First-principles data

mBEEF run on BiMoN3 (Cmcm) finished: E_form = 0.20 eV atom⁻¹
MS2 run on In2RbSe4Tl (P-6m2, no. 187) finished: E_form = -0.70 eV atom⁻¹
DFT (r2SCAN) run on anticotunnite Li2S finished: atomic volume = 14.4 A^3/atom; vs observed: Li2S (Fm-3m): volume 15.62 Å³/atom (diffraction)
DFT (r2SCAN) run on LiAgGa2Se4 (I-42m) finished: lowest q = 0 optical phonon frequency ν_opt (minus sign if imaginary) = 49.44 cm^-1
DFT (r2SCAN) run on CaLa2PtAl3Ge2 (Amm2) finished: E_form = -0.87 eV atom⁻¹
DFT (r2SCAN) run on TaIrGe (F-43m), on the lattice of TaIrSi finished: nearest-neighbor distance averaged over all atoms = 2.564 Å, mean bond length between the Ge site and its 4 nearest neighbours = 2.564 Å
DFT (r2SCAN) run on Al2RuTi (Fm-3m, no. 225), on the lattice of TiAgAl2 finished: N(E) within ~0.2 eV of EF = 1.081 states/eV per atom, average band velocity magnitude at EF = 2.491 10⁵ m/s, spin polarization P close to the Fermi level = 74.89 %, maximum local spin moment = 0.657 μB
GFN1-xTB (tight binding) run on ordered Ga0.8Al0.2As (Imm2, no. 44) finished: atomic volume = 23.6 A^3/atom
r2SCAN+D3(BJ) run on Hf3S2Se3Te (P3m1, no. 156), -2.4% biaxial strain in the (0001) plane, other dimensions held (remark: without LO-TO splitting) finished: highest phonon wavenumber at q = 0 (without LO–TO splitting) = 320 cm^-1
DFT (LDA) run on AuMg3Pt2 (P4/mmm, no. 123), +1.5% biaxial strain in the (110) plane, other dimensions held finished: theoretical VBM–CBM gap = 0.00 eV
vdW-DF-C09 run on MgTaCu4 (F-43m) finished: N(E) within ~0.2 eV of EF = 0.692 states/eV per atom
DFT (r2SCAN) run on InGa3S2Se4 (P1) finished: highest Gamma-point phonon wavenumber of the calculated cell = 387.0 cm^-1, energy of mixing ΔE_mix (reference states: Ga2SSe2 and In2SSe2, both in space group Imm2) = 3.988 meV/atom
hybrid DFT (HSE06) run on RbBrF2 (P63/mmc), +1% biaxial strain in the (0001) plane finished: theoretical VBM–CBM gap = 4.66 eV
B1WC run on GaO4P (I-4, no. 82) finished: theoretical VBM–CBM gap = 6.71 eV; vs observed: GaO4P (P3121): band gap 7.1 eV
DD-RSH-CAM run on CaO6V2 (C2/m, no. 12) finished: theoretical minimum direct band gap = 6.399 eV
DFT (PBEsol) run on MgZn2O3 (I4/mmm), at 6 GPa finished: lowest q = 0 optical phonon frequency ν_opt (minus sign if imaginary) = 127.1 cm^-1, directionally averaged lattice thermal conductivity κL at 300 K = 17.50 W m⁻¹ K⁻¹, 300 K lattice thermal conductivity (LTC) transverse to the c axis = 19.07 W m⁻¹ K⁻¹, isotopically pure lattice thermal conductivity κ_pure at 300 K, averaged over x, y and z = 17.84 W m⁻¹ K⁻¹
HSEsol+SOC run on ordered SrRu2GeAs0.5P0.5 (Amm2, no. 38), +2% biaxial strain in the (100) plane (remark: doubtful) finished: N(E) within ~0.2 eV of EF = 0.320 states/eV per atom
PET-MAD-S 1.6+D3(BJ) (machine-learned potential) run on Br4IInK4 (I4/m, no. 87) finished: Debye temperature from elastic constants = 154.9 K
LAK run on Ni2RuW (I4/mmm, no. 139) (remark: doubtful) finished: average band velocity magnitude at EF = 2.334 10⁵ m/s
hybrid DFT (HSE06) run on AuCaLi (Imm2, no. 44), on the lattice of CaAuAg finished: lowest q = 0 optical phonon frequency ν_opt (minus sign if imaginary) = 49.15 cm^-1
DFT (PBEsol) run on Al3Cu4Ti (P4/mmm, no. 123) finished: C33 = 173.3 GPa, C44 = 90.50 GPa, ν (Hill average) = 0.307, polycrystalline longitudinal sound velocity = 6.012 km s⁻¹, transverse acoustic velocity vT in polycrystalline form = 3.171 km s⁻¹, Debye temperature from elastic constants = 447.7 K
HISS run on Y3AlN4 (R3m) finished: theoretical VBM–CBM gap = 3.31 eV
DFT (r2SCAN) run on Cl2Cs (C2/m, no. 12), on the lattice of CsBr2 finished: nearest-neighbor distance averaged over all atoms = 2.847 Å, d_avg (Cl site to first-shell neighbours) = 2.509 Å
DFT (PBEsol) run on TiVSi2 (Pmn21) finished: Debye temperature from elastic constants = 655.0 K